A S substitutional on F (S_F) in rutile magnesium fluoride (biaxial ε∥ = +1.5% on (001), doping level 1/16) was studied in PBE, where its unit-cell parameter a equals 4.754 Å, its unit cell dimension c equals 3.156 Å, its ⟨dNN⟩ (dopant site, 3-fold coordination) equals 2.331 Å and its change in average atomic volume equals 3.230 %.

high-pressure rhombohedral KO3Cl was studied in SevenNet-0 (machine-learned potential), where its atomic volume equals 17.9 Å3/atom. Experiment gives KO3Cl (P21/m) a volume of 17.05 Å³/atom (diffraction).

Within LDA, a Sb substitutional on Ge (Sb_Ge) (next to 1 C) in Ge2SiC in P3m1, no. 156 (1/18 substitution) is found to have an energy of substitution of 1.88 eV.

Within r2SCAN, HfPtSSe3 in Cm is found to have a hole effective mass (harmonic mean over directions) of 0.542 m₀.